Computed values

When As2Ga3In3Sb4 (Cm) is calculated with r²SCAN, the lattice constant a is 14.45 Å, the lattice constant b is 4.377 Å and the lattice constant c is 12.44 Å. When a Ba-on-Sr substitution in strontium peroxide (Cmcm) (12.5% Ba) is calculated with HSE06, the lattice constant a is 5.231 Å, the lattice constant b is 8.274 Å, the lattice constant c is 4.943 Å, the mean distance from the doped site to its 8 nearest neighbours is 2.642 Å and the change in volume per atom is 2.687 %. When Sn2GeSiO8 (Imm2) is calculated with HSE06, the lattice constant a is 6.419 Å, the lattice constant b is 6.448 Å and the lattice constant c is 5.956 Å. When a Sn-on-Sb substitution in Al2In2P3Sb (R3m) (1 in 4) is calculated with r²SCAN, the lattice constant a is 4.088 Å, the lattice constant c is 41.31 Å, the mean distance from the doped site to its 4 nearest neighbours is 2.681 Å and the change in volume per atom is -0.407 %. We ran r²SCAN on a P-on-Sb substitution in Hf10Sb4SnV (C2) (1 in 8) and found that its lattice constant a is 12.25 Å, its lattice constant b is 10.93 Å, its lattice constant c is 5.600 Å, its mean distance from the doped site to its 10 nearest neighbours is 2.946 Å and its change in volume per atom is -1.503 %. We ran r²SCAN on Ge substituting for Ga in Li2InGaS4 (I-4) (1 in 4) and found that its lattice constant a is 5.643 Å, its lattice constant c is 10.85 Å, its mean distance from the doped site to its 4 nearest neighbours is 2.394 Å and its change in volume per atom is 0.991 %. We ran PBEsol on YbPt3 (Pm-3m) and found that its lattice constant a is 4.039 Å. In experiments on YbPt3 (Pm-3m), a = 4.035 Å (X-ray powder diffraction). We ran r²SCAN on zinc-blende AlP (F-43m) and found that its lattice constant a is 5.479 Å. In experiments on AlP (F-43m), a = 5.451 Å (cubic). When a Zn-on-Al substitution (next to 6 Al, 3 Cu and 3 Ti) in AlCuTi2 (P3m1) (1 in 8) is calculated with r²SCAN, the lattice constant a is 2.835 Å, the lattice constant c is 17.69 Å, the mean distance from the doped site to its 12 nearest neighbours is 2.771 Å and the change in volume per atom is -0.224 %. We ran r²SCAN on a C-on-Si substitution (site 6 of 8) in GeSi8Sn3 (P3m1) (1 in 24) and found that its lattice constant a is 4.017 Å, its lattice constant c is 19.80 Å, its mean distance from the doped site to its 4 nearest neighbours is 2.133 Å and its change in volume per atom is -2.808 %. We ran r²SCAN on TiZn6 (R-3m) and found that its lattice constant a is 4.197 Å, its lattice constant c is 20.83 Å, its density is 6.899 g/cm³, its mean distance to the nearest neighbour is 2.533 Å and its shortest distance between two atoms is 2.454 Å. We ran r²SCAN on CuGa2Zr6 (P-62m) and found that its lattice constant a is 7.817 Å, its lattice constant c is 3.439 Å, its density is 6.847 g/cm³, its mean distance to the nearest neighbour is 2.816 Å and its mean distance from Ga to its 9 nearest neighbours is 2.934 Å. We ran r²SCAN on an O-on-N substitution (site 1 of 2) in Hf2N2Zr (R3m) (1 in 14) and found that its lattice constant a is 3.205 Å, its lattice constant c is 23.82 Å, its mean distance from the doped site to its 6 nearest neighbours is 2.310 Å and its change in volume per atom is -0.241 %. We ran r²SCAN on an O-on-C substitution (next to 4 Nb and 1 Ta) in ordered Ta0.5Nb0.5C (P-3m1) (6.25% O) and found that its lattice constant a is 3.696 Å, its lattice constant c is 8.857 Å, its mean distance from the doped site to its 5 nearest neighbours is 2.215 Å and its change in volume per atom is -0.149 %. We ran r²SCAN on TiSiC2 (R3m) and found that its lattice constant a is 3.185 Å and its lattice constant c is 31.98 Å. When ordered W0.25Mo0.75Ru3 (P-6m2) is calculated with r²SCAN, the lattice constant a is 5.462 Å and the lattice constant c is 8.662 Å. When an Au-on-Cu substitution (site 4 of 4) in Cu7Pt4Rh (P-3m1) (3.57% Au) is calculated with r²SCAN, the lattice constant a is 2.692 Å, the lattice constant c is 25.43 Å, the mean distance from the doped site to its 12 nearest neighbours is 2.711 Å and the change in volume per atom is 0.783 %. We ran r²SCAN on Ag2BiPd5 (C2/m) and found that its lattice constant a is 5.842 Å, its lattice constant b is 5.842 Å and its lattice constant c is 8.301 Å. We ran r²SCAN on Pt substituting for Sn in Cu2ZnSnS4 (I-42m) (1 in 4) and found that its lattice constant a is 5.416 Å, its lattice constant c is 10.62 Å, its mean distance from the doped site to its 4 nearest neighbours is 2.324 Å and its change in volume per atom is -1.770 %. We ran r²SCAN on P substituting for Te (next to 2 Be and 2 Zn) in BeZn3Te4 (P-4m2) (1 in 16) and found that its lattice constant a is 4.188 Å, its lattice constant c is 12.03 Å, its mean distance from the doped site to its 4 nearest neighbours is 2.250 Å and its change in volume per atom is -2.408 %. When Ge2Se8SiSn (P2) is calculated with HSE06, the lattice constant a is 6.030 Å, the lattice constant b is 9.657 Å, the lattice constant c is 6.046 Å, the density is 4.357 g/cm³, the mean distance to the nearest neighbour is 2.344 Å and the β of the conventional cell is 90.08 °. We ran r²SCAN on Sb2Ti6V (P-62m) and found that its lattice constant a is 7.283 Å and its lattice constant c is 3.510 Å. When ReSSe (I-4m2) is calculated with r²SCAN, the lattice constant a is 6.861 Å and the lattice constant c is 9.703 Å. We ran r²SCAN on a La-on-Sr substitution in CuO2Sr (Cmcm) (1 in 8) and found that its lattice constant a is 3.584 Å, its lattice constant b is 16.11 Å, its lattice constant c is 3.962 Å, its mean distance from the doped site to its 7 nearest neighbours is 2.536 Å and its change in volume per atom is 0.301 %. When AlCMoNb (P63mc) is calculated with r²SCAN, the lattice constant a is 3.070 Å and the lattice constant c is 13.60 Å. We ran r2SCAN+rVV10 on W3Se2Te4 (P3m1) and found that its lattice constant a is 3.451 Å and its lattice constant c is 21.49 Å. We ran r²SCAN on Fe3IrSi4 (R3) and found that its lattice constant a is 6.401 Å and its lattice constant c is 7.839 Å. When a Fe-on-Al substitution in AlCTa2 MAX phase (P63/mmc) (1 in 8) is calculated with r²SCAN, the lattice constant a is 3.075 Å, the lattice constant c is 13.94 Å, the mean distance from the doped site to its 12 nearest neighbours is 2.960 Å and the change in volume per atom is -0.072 %. We ran r²SCAN on Sc substituting for Ta in NiTa2O6 (P42/mnm) (1 in 8) and found that its lattice constant a is 4.709 Å, its lattice constant c is 9.059 Å, its mean distance from the doped site to its 6 nearest neighbours is 2.094 Å and its change in volume per atom is -1.077 %. When an O-on-N substitution (site 2 of 4) in GaN6Sc5 (Pmmm) (1 in 24) is calculated with r²SCAN, the lattice constant a is 3.153 Å, the lattice constant b is 4.472 Å, the lattice constant c is 9.428 Å, the mean distance from the doped site to its 6 nearest neighbours is 2.291 Å and the change in volume per atom is -0.010 %. We ran r²SCAN on Ir6Nb7 (R-3m) and found that its lattice constant a is 5.275 Å, its lattice constant c is 26.65 Å, its density is 13.99 g/cm³, its mean distance to the nearest neighbour is 2.648 Å and its shortest distance between two atoms is 2.591 Å. We ran r²SCAN on δ-tungsten mononitride (P-6m2) and found that its lattice constant a is 2.861 Å and its lattice constant c is 2.893 Å. As measured, it has a = 2.893, c = 2.826 Å (delta, hexagonal).